Computed values

## Pt2MgSi2 in No. 12
HSE06 hybrid DFT results
E_f: -0.8 eV per atom

## Ga2SiS in No. 122
r2SCAN meta-GGA results
E_f: -0.3 eV per atom

## W3TiS6Te2 in No. 156
BEEF-vdW results
E_f: -0.7 eV per atom

## Cd4SSe2Te in No. 156
DFT (PBEsol) results
E_f: -0.5 eV per atom

## Sc3CoNiZn in I4/mmm
DFT-LDA results
remark: doubtful: it includes the strain energy of another functional's geometry
E_f: -0.4 eV per atom

## CdAgCsO2 in No. 12
N12 results
remark: doubtful: it includes the strain energy of another functional's geometry
E_f: -0.6 eV per atom

## Cu4Mg4As3P in No. 107
DFT-LDA results
remark: doubtful: it includes the strain energy of another functional's geometry
E_f: -0.4 eV per atom

## SrBaGe2O6 in No. 225
RPA@r²SCAN results
E_f: -2.4 eV per atom

## Ga3ScO6 in R-3
BEEF-vdW results
E_f: -2.2 eV per atom

## BiAgOTe in No. 129
MACE-MPA-0 (machine-learned potential) results
E_f: -0.7 eV per atom

## SrGeSe2 in No. 8
DFT (PBEsol) results
E_f: -1.1 eV per atom

## InNaS2 in No. 166
DFT (PBEsol) results
E_f: -0.9 eV per atom

## anosovite-type Ta3N5
rev-vdW-DF2 results
remark: doubtful: it includes the strain energy of another functional's geometry
E_f: -1.2 eV per atom
experiment: formation enthalpy -849.8 kJ/mol (powder, high-temperature oxide melt drop solution calorimetry)

## NiMo in No. 11
DFT (PBEsol) results
E_f: -0.1 eV per atom

## SnMgF6 in No. 225
r²SCAN+rVV10+SOC results
E_f: -3.2 eV per atom

## antiperovskite ZnCu3N
mBEEF results
E_f: 0.3 eV per atom

## Ba4Au2AsP in P2/m
HSE06 hybrid DFT results
E_f: -1.0 eV per atom

## HgPbS2 in No. 26
DFT (PBEsol) results
E_f: -0.3 eV per atom

## GaAlZn4Y6 in No. 12
r²SCAN+SOC results
remark: doubtful: it includes the strain energy of another functional's geometry
E_f: -0.5 eV per atom

## MgBeGeTe4 in No. 82
WC results
E_f: -0.3 eV per atom

## RbPtO6I in P312
DFT-LDA results
E_f: -1.1 eV per atom

## Zn4Cd4S5Se3 in No. 156
r2SCAN meta-GGA results
E_f: -0.8 eV per atom

## InAlSTe in Pm
DFT (PBEsol) results
E_f: -0.4 eV per atom

## TlKSe3 in No. 36
OFR2 results
E_f: -0.6 eV per atom